Simulation summary

diamond cubic Si [Fd-3m], (111) surface, 9.5 Å film, hydrogen-capped by r2SCAN -> electron affinity (EA) 3.6 eV
In4GaP5 [Imm2], (100) surface, 4.1 Å film by PBEsol -> electron affinity (EA) 3.7 eV
Al5P2As3 [Imm2], (100) surface, 7.9 Å film by PBEsol -> electron affinity (EA) 4.4 eV
Sr2HfTiO6(100) surface [I4/m], 11.2 Å film by RPBE -> electron affinity (EA) 2.9 eV
Ga2NP [R3m], (11-20) surface, 3.6 Å film by PBEsol -> electron affinity (EA) 3.5 eV
SnSiGe2 [R3m], (11-20) surface, 4.1 Å film, hydrogen-capped by PBEsol -> electron affinity (EA) 3.1 eV
ordered Ge0.5Si0.5O2(010) surface [P2_1/c], 8.7 Å film by PBE0@PBE -> electron affinity (EA) 4.7 eV
beta-Ga2O3(100) surface, 6.1 Å film by HSE06@PBE -> electron affinity (EA) 4.7 eV [experiment: electron affinity 4 eV (single crystal, (100) face, photoemission spectroscopy)]
ordered Si0.5Ge0.25Sn0.25(11-20) surface [P3m1], 8.2 Å film, hydrogen-capped by PBE -> electron affinity (EA) 3.4 eV
MoSeTe [P-3m1], sheet, 3 layers by optB88-vdW (remark: doubtful) -> electron affinity (EA) 3.1 eV
HfSe2, Pt at the Hf position (Pt_Hf) in a sheet, 1 in 12 by HSE06 -> electron affinity (EA) 4.7 eV
InS [R3m], sheet, 4 layers by r²SCAN+D3(BJ) (remark: doubtful) -> electron affinity (EA) 4.7 eV